Calculated properties

Ga7SbAs8 in #6 was studied in r2SCAN, where its formation energy from the elements equals -0.29 eV per atom. Within PBE+D3(BJ), ordered HfS1.2Se0.8 in #164 (20% unlike-species pairs, P-3m1 ordering) is found to have an atomic volume of 22.6 A^3/atom. Within LDA, GaMn3N in #221 (shear strain of +5.4% between the [110] and [001] directions) is found to have a magnetization M of 0.58 μ_B/atom. Within GFN1-xTB (tight binding), ordered Ga0.75Al0.25As in #25 (biaxially strained by +1% in the (100) plane) is found to have an energy relative to the unstrained structure of 1.432 meV per atom and a direction-averaged in-plane stress σ_ip (positive for tension) of 0.963 GPa. InLiTe2 in #156 was studied in LDA (remark: without LO-TO splitting), where its top zone-centre optical mode equals 380 cm-1. B2 AuMg (biaxially strained by -3% in the (111) plane) was studied in EAM (force field) (remark: without LO-TO splitting), where its top zone-centre optical mode equals 296 cm-1. HfSn3Se8 in Cmmm was studied in PBEsol, where its density equals 6.405 g/cm3, its mean NN distance equals 2.786 Å, its a equals 10.35 Å, its cell length b equals 11.22 Å, its lattice parameter c equals 5.207 Å and its ⟨d⟩ from the Sn site to its 8 NNs equals 2.996 Å. Mg4VNbSc2Sb4 in #21 was studied in PET-OMat-S (machine-learned potential), where its atomic volume equals 21.6 A^3/atom. ordered Si0.75Ge0.25 in #115 was studied in GFN1-xTB (tight binding), where its atomic volume equals 22.6 A^3/atom. FeS in #166 was studied in LDA, where its atomic volume equals 12.8 A^3/atom. As measured, FeS (P-62c) has a volume of 15.09 Å³/atom (diffraction). AgCrSeTe in R3m (-3% biaxial strain in the (0001) plane) was studied in PBEsol, where its calculated energy gap equals 0.00 eV. Within PBE, AlIn5As6 in #156 is found to have a density of 5.089 g/cm3, a mean NN distance of 2.625 Å, an a of 4.322 Å, a lattice parameter c of 21.20 Å and a ⟨d⟩ from the As site to its 4 NNs of 2.648 Å.